Calculated properties

α-quartz SiO2 [P3221] by PBE+D2 (remark: doubtful: it includes the strain energy of another functional's geometry) → ΔE_f -2.8 eV atom⁻¹ [measured: formation enthalpy = -910.7 kJ/mol (alpha quartz, single crystal, 298.15 K)]
AgCdVO4 [Pnma], -3.6% uniaxial strain along [001] by DFT (PBE) → calculated electronic band gap 1.8 eV
BaSrZrPbO₆ [Pmmm] by DFT (PBEsol) (remark: doubtful) → harmonic average of the effective mass of holes over crystal directions 1.159 m_0
MnCoB2 [P21/m] by DFT (PBE) (remark: doubtful: it includes the strain energy of another functional's geometry) → ΔE_f -0.4 eV atom⁻¹
RbYTiO₄ [I4mm] by BLYP → ΔE_f -3.1 eV atom⁻¹
ordered In₀.₂₅Ga₀.₇₅Se₀.₆₂₅S₀.₃₇₅ [P3m1], -2.25% biaxial strain in the (0001) plane by PBE+D3(BJ) → volume 24 A^3/atom
Sn₃Ge₂C [P3m1] by DFT (PBE) → DOS within ~0.2 eV of E_F 0.310 states/eV per atom
ordered GeS₀.₅Se₀.₅ [R-3m] by LAK (remark: doubtful: it includes the strain energy of another functional's geometry) → ΔE_f 0.0 eV atom⁻¹
Mo2Se3Te [P3m1], +1.2% biaxial strain in the (0001) plane by PBE+D2 → calculated electronic band gap 0.5 eV [measured: Mo2Se3Te (alloy, P63/mmc): optical gap = 1.42 eV (1 layer, photoluminescence peak)]
TiVO4 [P21/c], -2.4% uniaxial strain along [100] by DFT (PBE) → DOS within ~0.4 eV of E_F 0.422 states/eV per atom, spin polarisation near the Fermi level 89.77 %, largest atomic spin magnetic moment 0.939 μB, strain-induced change in total energy 3.845 meV atom⁻¹, σ (uniaxial, tension positive) -4.722 GPa
L12 CuNi₃ by DFT (PBE) (remark: doubtful) → magnetic moment 0.4 Bohr magnetons per atom
V6CoNi [Pm-3] by MACE-MPA-0 (machine-learned potential) → volume 12 A^3/atom
YMn₆Sn₄Ge₂ [P6/mmm] by DFT (PBE) → volume 17 A^3/atom
Sc₄In₃N₇ [R-3m], +2% biaxial strain in the (0001) plane by DFT (PBE) → lattice constant a 3.324 angstrom, lattice parameter c 54.77 angstrom, volumetric mass density 5.915 g/cm3, average nearest-neighbour interatomic distance 2.304 angstrom, shortest In–neighbor distance in the first coordination shell 2.353 angstrom, maximum first-shell bond length around indium 2.359 angstrom
Ir₂PtRuSi₄ [Pm] by MACE-MPA-0 (machine-learned potential) → lowest Γ-point phonon frequency excluding acoustic modes (imaginary reported as negative) 73.12 1/cm
ordered NbW₀.₅Mo₀.₅S₄ [Pmm2] by r2SCAN+rVV10 → lattice constant a 3.258 angstrom, lattice parameter b 12.12 angstrom, lattice parameter c 5.649 angstrom, volumetric mass density 5.378 g/cm3, average nearest-neighbour interatomic distance 2.435 angstrom, shortest Mo–neighbor distance in the first coordination shell 2.424 angstrom
hafnium disulphide, two-dimensional crystal by hybrid DFT (HSE06) → E_vac − E_CBM 4.9 eV
CaZn₂PAs [P3m1] by MACE-MPA-0 (machine-learned potential) (remark: without LO-TO splitting) → ω_max(Γ) 250 1/cm
Mg₆SSe₄Te [P3m1] by MACE-MPA-0 (machine-learned potential) → VRH shear modulus G 16.33 GPa, Hill-averaged Young's modulus 43.78 GPa, single-crystal elastic constant C11 69.38 GPa, single-crystal elastic constant C12 37.94 GPa, single-crystal elastic constant C13 31.90 GPa, single-crystal elastic constant C33 69.28 GPa
ordered Hf₀.₅Zr₀.₅Se₂ [P-4m2] by DFT (PBE) (remark: doubtful: the gap is so narrow that the bands may be inverted) → electron effective mass m* 0.45 m_0
In₃Al₂N₄Sb [Cm] by DFT (PBEsol) → volumetric mass density 5.955 g/cm3, average nearest-neighbour interatomic distance 2.073 angstrom, lattice constant a 18.36 angstrom, lattice parameter b 3.492 angstrom, lattice parameter c 5.179 angstrom, conventional unit cell angle β 104.6 deg
GeSi6C7 [R3m] by r2SCAN+rVV10 → calculated direct gap E_g,dir 3.486 eV
wurtzite InAs [P63mc] by revPBE+D3 → volume 29 A^3/atom [measured: InAs (F-43m): volume = 27.79 Å³/atom (diffraction)]
Y₈O₈STe₃ [P4/mmm], at 2 GPa by PBE0@PBE → calculated electronic band gap 2.7 eV
Ag₂Cu₂PF [P4mm], at 10 GPa by DFT-LDA → volumetric change -12.12 %
Zr₆VTe₂ [P-62m] by DFT (PBEsol) → DOS within ~0.2 eV of E_F 0.811 states/eV per atom
ordered W₀.₂₅Mo₀.₇₅N [P-6m2] by DFT (PBE) → lattice constant a 2.861 angstrom, lattice parameter c 11.45 angstrom, volumetric mass density 10.80 g/cm3, average nearest-neighbour interatomic distance 2.159 angstrom, shortest N–neighbor distance in the first coordination shell 2.135 angstrom, maximum first-shell bond length around nitrogen 2.256 angstrom
ScIn₂AlO₆ [R3], R3 order with 46% unlike pairs by LAK → calculated electronic band gap 3.6 eV
AsTaO₄ [Cmmm], at 1.5 GPa by GLLB-SC → electron effective mass m* 0.47 m_0
chalcopyrite copper aluminum sulfide, +3% uniaxial strain along [100] by PBE+D3(BJ) → electron effective mass m* 0.20 m_0 [measured: unstrained CuAlS2 (I-42d): electron mass = 0.12 m_e (single crystal, exciton reflectivity analysis)]
Mg₂OsH₆ [Fm-3m], +2% biaxial strain in the (111) plane by optB88-vdW (remark: without LO-TO splitting) → ω_max(Γ) 2067 1/cm
Zr₄Co₇Ge₆ [Im-3m] by DFT (PBE) → volume 15 A^3/atom